Computed values

The (11-20) surface of HfNb2VC4 (R3m) (4.7 Å film) was studied in PET-MAD-S 1.6 (machine-learned potential), where its γ_surf equals 3.65 J/m^2.

InGaN2 (Cm) was studied in PET-MAD-S 1.6 (machine-learned potential), where its V/N equals 13.4 Å3/atom.

Within MACE-MPA-0 (machine-learned potential), ScMnAu4 (C2/m) is found to have a lowest zone-center optical phonon frequency (negative if imaginary) of 58.85 cm^-1.

Within SCAN, Hf2SnGeO8 (Immm) is found to have a harmonic mean of the directional hole effective masses of 1.697 m0.

A Pb substitutional on Ga (Pb_Ga) (site 3 of 3) in gallium aluminum phosphide Ga3Al4P7 (R3m) (1 out of 9) was studied in PBEsol, where its ΔE_sub equals 2.19 eV.

the GeSeSnTe(010) surface (R3m) (8.4-Å-thick slab) was studied in PW91 (remark: doubtful: it includes the strain energy of another functional's geometry), where its γ_surf equals 0.20 J/m^2.

Within LAK, a (11-20) slab of indium aluminum nitride InAlN2 (R3m) (5.0-Å-thick slab) is found to have a valence band maximum below the vacuum level of 5.12 eV.

The (110) surface of fluorite CdF2 (Fm-3m) (11.2 Å film) was studied in LDA, where its mean nearest-neighbour distance equals 2.251 angstrom, its separation of the film's two opposite outermost atomic planes equals 9.435 angstrom and its shortest nearest-neighbor distance equals 2.213 angstrom.

A neutral Ta vacancy in rock-salt TaC (Fm-3m) (32-atom cell) was studied in r2SCAN, where its electronic DOS in a window of about ±0.4 eV centered on the Fermi energy equals 0.302 states/eV per atom.

Ga substituting for Al in MnFe2Al (Immm) (under +0.75% of biaxial strain in the (100) plane ({110} on the underlying cubic axes), 1 in 8) was studied in PBEsol, where its net magnetic moment of the simulation cell (spin only) equals 0.032 μ_B and its largest atomic spin magnetic moment equals 2.131 μ_B.

Within PBE, AsGaInP (Pmc21) is found to have a mixing energy relative to InGaP2 and InGaAs2 in the Pmc21 structure of -3.369 meV atom⁻¹.

A (001)-oriented film of Fe (thickness ≈ 7 Å) was studied in PBEsol, where its electronic DOS in a window of about ±0.2 eV centered on the Fermi energy equals 1.121 states/eV per atom, its spin polarisation in the vicinity of the Fermi level equals -40.02 % and its largest atomic spin magnetic moment equals 2.940 μ_B.

Within PBEsol, the (110) surface of zinc-blende CdTe (F-43m) (6.9 Å film) is found to have a γ_surf of 0.30 J/m^2.

Within LDA, an ultrathin sheet of GeO3Ti (R-3) (2-layer-thick film) is found to have an EA of 4.21 eV.

A (101) slab of copper oxide CuO (P42/mmc) (5.0-Å-thick slab) was studied in SevenNet-l3i5 (machine-learned potential), where its γ_surf equals 0.50 J/m^2.

An ultrathin sheet of tungsten molybdenum selenide WMoSe4 (Pmmn) (2-layer-thick film) was studied in rev-vdW-DF2, where its computed minimum direct energy gap equals 1.311 eV. When bulk WMoSe4 (alloy, P63/mmc) is measured, the smallest direct gap is 1.56 eV (optical absorption at room temperature).